First-principles data

DFT-LDA run on PbSiGe₂ (P3m1, #156), -0.75% biaxial strain in the (0001) plane finished: density of states at the Fermi level = 0.237 states/eV per atom
r2SCAN meta-GGA run on SiO2 (P6522) finished: volume = 18 Å³/atom [lab value: SiO2 (P3221): volume = 12.54 Å³/atom (diffraction)]
WC run on ZrN (P6₃/mmc, #194), -1% biaxial strain in the (11-20) plane finished: density of states within about 0.2 eV of the Fermi level = 0.264 states/eV per atom
GGA-PBE run on L21 MnFe₂Al, on the lattice of VFe2Al (remark: doubtful) finished: density of states within about 0.2 eV of the Fermi level = 0.446 states/eV per atom, spin polarisation near the Fermi level = 84.84 %
PET-OMat-S (machine-learned potential) run on NbMo₂N₃ (P6̄m2, #187), -0.5% biaxial strain in the (10-10) plane finished: energy relative to the unstrained cell = 0.955 meV/atom, mean in-plane stress, positive in tension = -3.106 GPa
PBE+U run on Ba2GdB16C2 (P4/mmm) finished: magnetic moment = 0.3 μB/atom
PET-OMAD-S (machine-learned potential) run on Cd₂Mg₃S₃Se₂ (R3m, #160) finished: lowest optical phonon at the zone centre (negative if imaginary) = 28.10 cm⁻¹
GGA-PBEsol run on Ge₂Si₃ (R3m, #160) finished: volume = 21 Å³/atom
GGA-PBE run on Z phase (NbCrN) finished: volume = 11 Å³/atom [lab value: volume = 11.36 Å³/atom (diffraction)]
rev-vdW-DF2 run on Ga₃AlAs₄ (I4̄2m, #121), +2% uniaxial strain along [100] finished: calculated smallest direct gap = 0.554 eV [lab value: Ga0.75Al0.25As (alloy, F-43m): band gap = 1.81 eV (film, 300 K, direct, reflectivity)]
GGA-PBEsol run on WSeTe, 2D sheet (remark: doubtful) finished: ionization potential = 4.7 eV
MACE-MPA-0 (machine-learned potential) run on Mo₇Rh (Amm2, #38) (remark: without LO-TO splitting) finished: highest zone-center phonon = 176 cm-1
r2SCAN meta-GGA run on InAlSb₂ (P3m1, #156), +2% uniaxial strain along [11-20] (remark: without LO-TO splitting) finished: highest zone-center phonon = 308 cm-1
MACE-MPA-0 (machine-learned potential) run on La2FeAlO6 (P4/mmm) finished: shear modulus (Hill average) = 101.2 GPa, Young's modulus (Hill average) = 254.8 GPa, elastic constant C11 = 318.6 GPa, elastic constant C12 = 100.6 GPa, elastic constant C13 = 113.2 GPa, elastic constant C33 = 293.6 GPa
SevenNet-l3i5 (machine-learned potential) run on WMoTe4, sheet (remark: without LO-TO splitting) finished: highest zone-center phonon = 262 cm-1
DFT-LDA run on MgCuO2 (R-3m) finished: magnetic moment = 0.3 μB/atom